Computed values

## PbCO3 (Pmmn), using the BaCO3 cell parameters
HSE06+BSE results
Eb^exc of the direct-exciton ground state: 0.732 eV
energy of the lowest optically active exciton: 4.319 eV
RI at 589 nm (incl. excitons): 2.207
observed: unstrained PbCO3 (cerussite, Pnma): refractive index = 2.08 (at 589 nm, single listed value)

## CoPtNi2Si5 (Imm2)
r2SCAN+rVV10 results
electronic density of states near the Fermi level (within about 0.2 eV): 0.368 states/eV per atom

## MgCoGe (P4/nmm)
WC results
electronic density of states near the Fermi level (within about 0.2 eV): 0.590 states/eV per atom

## SnGeSi2O8 (Pm), using the TiGeSi2O8 cell parameters
r2SCAN meta-GGA results
average nearest-neighbour interatomic distance: 1.808 angstrom
⟨dNN⟩ (Sn site, 6-fold coordination): 1.994 angstrom

## AgHg2InS4 (Cm)
r2SCAN+D4 results
median optical transition energy: 4.008 eV

## BaZrO3 (I4/mcm)
GGA-PBEsol results
median optical transition energy: 8.126 eV

## Mg2HfAl (P4/mmm)
HSEsol results
remark: without LO-TO splitting
ω_max(Γ): 312 cm⁻¹

## SnSSe (Pm)
HSE06+D3 results
computed E_gap: 1.37 eV
observed: SnSSe (alloy, P-3m1): band gap = 1.59 eV (nanostructure, diffuse reflectance)